Within PBEsol, the (100) surface of Pt3Si (Pnma) (5.5 Å film) is found to have an E_vac − EF of 5.04 eV.

Within r2SCAN, an ordered CdS0.25Se0.75(0 1 0) slab (C2/m, No. 12) (thickness t = 7.9 Å) is found to have a conduction band minimum below the vacuum level of 4.78 eV.

a ZrPdAg(11-20) slab (P6_3/mmc, No. 194) (thickness t = 9.4 Å) was studied in HSE06, where its E_vac − EF equals 3.99 eV.

Within HSE06, a MgZr3Rh4(11-20) slab (R-3m, No. 166) (thickness t = 11.4 Å) is found to have an E_vac − EF of 4.15 eV.

Experiment gives CrSbS3 (Pnma) a band gap of 0.9 eV (resistivity against temperature). chromium antimony trisulfide (CrSbS3) (Pnma, No. 62) was studied in PBEsol+DMFT, where its theoretical bandgap equals 1.26 eV.

Within PBEsol+DMFT, TiWCo3Al3 (P-4m2, No. 115) is found to have a largest long-lived d-shell local moment in the paramagnetic state of 0.403 Bohr magnetons and a maximum equal-time d-shell moment of 1.653 Bohr magnetons.

Within r2SCAN+SOC, gold on the silicon site (AuSi) in Cr3Si-type Nb3Si (1 of 8 replaced) is found to have a substitution energy of 0.93 eV.

LaCu2Si2 (Fmmm, No. 69) was studied in MACE-MPA-0 (machine-learned potential), where its K0 equals 99 GPa.